{"formula": "SrPdH6", "sg": "R-3m", "case": "on the lattice of SrNiH6", "xc": "DFT-LDA", "calculated energy band gap [eV]": 0.95}
{"formula": "In3Sb2As", "sg": "I4/mmm, no. 139", "case": "under uniaxial strain of +0.8% in the [110] direction", "xc": "HSE06 hybrid DFT", "calculated energy band gap [eV]": 0.00}
{"formula": "GaHgCl4", "sg": "P-1, no. 2", "case": "under uniaxial strain of -2.4% in the [100] direction", "xc": "HSE06+D3", "calculated energy band gap [eV]": 3.92}
{"formula": "RuO4", "sg": "C2/c, no. 15", "case": "under an applied pressure of 1 GPa", "xc": "HSE06+D3", "calculated energy band gap [eV]": 3.78}
{"formula": "C6H16Al2Cl4N2", "sg": "P-1", "case": "at 1 GPa", "xc": "r2SCAN+D3(BJ)", "calculated energy band gap [eV]": 6.14}
{"formula": "CuCNS", "sg": "P63mc", "case": "+2.25% shear strain between [0001] and [11-20]", "xc": "DD-r2SCANH", "calculated energy band gap [eV]": 4.11, "experiment": "unstrained CuCNS (P63mc): band gap 3.6 eV"}
{"formula": "In2Ge2Te7", "sg": "Fd-3m, no. 227", "xc": "GGA-PBEsol", "calculated energy band gap [eV]": 0.00}
{"formula": "ScHBrI", "sg": "P3m1, no. 156", "xc": "vdW-DF-C09", "calculated energy band gap [eV]": 2.01}
{"formula": "Zn4PbS3Se2", "sg": "R3m, no. 160", "xc": "LAK", "calculated energy band gap [eV]": 1.08}
{"formula": "C4H10Cl2N10Zn", "sg": "C2/c, no. 15", "case": "under an applied pressure of 4 GPa", "xc": "DFT-LDA", "calculated energy band gap [eV]": 4.17}
{"formula": "NbCuO3", "sg": "C2/m, no. 12", "case": "+1.5% axial strain along [001] at fixed cross-section", "xc": "HSE06 hybrid DFT", "calculated energy band gap [eV]": 2.25, "experiment": "unstrained NbCuO3 (C2/m): band gap 2.0 eV (approximate value)"}
{"formula": "Al3In2PAs4", "sg": "Imm2, no. 44", "case": "(001) plane strained biaxially by +3%, remaining dimensions unchanged", "xc": "evGW@r2SCAN", "calculated energy band gap [eV]": 1.61}
{"formula": "InCuAu2", "sg": "P4/mmm, no. 123", "xc": "PBEsol+SOC", "calculated energy band gap [eV]": 0.00}
{"formula": "TiCo2NiSi5", "sg": "P3m1", "case": "+1.6% uniaxial strain along [11-20]", "xc": "HSE06 hybrid DFT", "calculated energy band gap [eV]": 0.00}
{"formula": "Y2LaO4", "sg": "Cmcm, no. 63", "case": "-0.75% biaxial strain parallel to (001)", "xc": "HISS", "calculated energy band gap [eV]": 0.00}
{"formula": "Ta3O8", "sg": "Pmma, no. 51", "case": "+1.5% axial strain along [010] at fixed cross-section", "xc": "HSEsol", "calculated energy band gap [eV]": 0.00}